Q: What does r2SCAN give for InAl3Ga3P4Sb3 (Cm)?
A: The volume per atom is 24.5 Å³/atom.

Q: What does SG4 give for PdSnSe2 (R-3m)?
A: The volume per atom is 20.6 Å³/atom.

Task: estimate the HISS+SOC result for W6PtGa (Pm-3).
Answer: volume per atom 15.3 Å³/atom

Task: estimate the r2SCAN result for cubic titanium trialuminide.
Answer: volume per atom 15.5 Å³/atom

Q: What does HSE06 give for Sc2Se3 (Pnma)?
A: The volume per atom is 21.4 Å³/atom.

Task: estimate the r2SCAN result for Rh2AgGe (P4/mmm).
Answer: volume per atom 14.6 Å³/atom

Q: What does HISS+SOC give for AuAgSn (Imm2)?
A: The volume per atom is 21.1 Å³/atom.

Task: estimate the PBEsol result for EuSi2 (europium disilicide) (I4/mmm).
Answer: volume per atom 22.4 Å³/atom
In experiments on EuSi2 (P6/mmm), the volume is 21.24 Å³/atom (diffraction).

Task: estimate the mBEEF result for RuPt2AgAl2 (P-4m2).
Answer: volume per atom 17.2 Å³/atom

Task: estimate the PET-OMat-S (machine-learned potential) result for YFe2Al2C (P4/mmm).
Answer: volume per atom 13.8 Å³/atom

Task: estimate the r2SCAN result for MgGeN2 (magnesium germanium nitride) (I-42d).
Answer: volume per atom 11.7 Å³/atom

Q: What does PET-MAD-S 1.6 (machine-learned potential) give for Pt2CuLi (Fm-3m)?
A: The volume per atom is 13.2 Å³/atom.

Task: estimate the r2SCAN result for FeBe3 (P4/mmm) (under uniaxial strain of -0.8% in the [110] direction) (remark: not the ground state).
Answer: volume per atom 8.5 Å³/atom

Q: What does r2SCAN give for Ba3Ti2Se6 (I4/mmm) (remark: doubtful)?
A: The volume per atom is 29.5 Å³/atom.

Task: estimate the HSE06 result for AgGaTe2 (silver gallium ditelluride) (I-42d) ((110) plane strained biaxially by +3%).
Answer: volume per atom 32.0 Å³/atom
Experimentally, unstrained AgGaTe2 (I-42d) has a volume of 29.51 Å³/atom (diffraction).

Q: What does PET-OMat-S (machine-learned potential) give for Mn3Co4Ge (I4/mmm) ((100) plane strained biaxially by +0.8%)?
A: The volume per atom is 11.7 Å³/atom.